Simulation summary

| compound | space group | functional | result | measured |
|---|---|---|---|---|
| ordered Ga2Se0.5S2.5 | Pmm2 | DFT-HSE06 | calculated direct band gap 1.82 eV | - |
| LaRuIr2Si2 | Imma | DFT-r2SCAN | calculated density 11.35 g/cm^3; energy relative to the most stable decomposition products 7 meV/atom; atomization energy per atom 6.58 eV/atom; density of states at the Fermi level 0.35 per eV per atom | - |
| K2Ni4GeP3 | Pm | r²SCAN+rVV10 | calculated density 4.17 g/cm^3; atomization energy per atom 4.12 eV/atom; density of states at the Fermi level 0.278 per eV per atom | - |
| LiInF4 | P312 | DFT-r2SCAN | calculated density 4.29 g/cm^3; energy relative to the most stable decomposition products 60 meV/atom; atomization energy per atom 4.14 eV/atom | - |
| CrMoO4 | C2/m | r²SCAN+U | V/N 10.4 Å3/atom | - |
| NaF·3H2O | Cm | r²SCAN+rVV10 | total magnetic moment per atom 0.00 μ_B/atom | - |
| GdY3O6 | P-1 | DFT-PBE | E_form -3.52 eV/atom | - |
| glaserite-type Na3Fe(PO4)2 | - | r²SCAN+U | total magnetic moment per atom 0.00 μ_B/atom | saturation moment per atom 0.375 μB (powder, in a saturating field, 1.4 K, pulsed-field magnetisation to 50 T) |
| LiNi2O4 | Imma | DFT-r2SCAN | V/N 9.2 Å3/atom | - |
| alpha-Na2PtO3 | - | DFT-r2SCAN | total magnetic moment per atom 0.00 μ_B/atom | - |
| MoClF2 | I41/amd | r²SCAN+U | energy change from FM to the most stable non-FM ordering -33 meV per magnetic atom | - |
| Rh2ZrGa | Fm-3m | DFT-PBE | V/N 15.9 Å3/atom | - |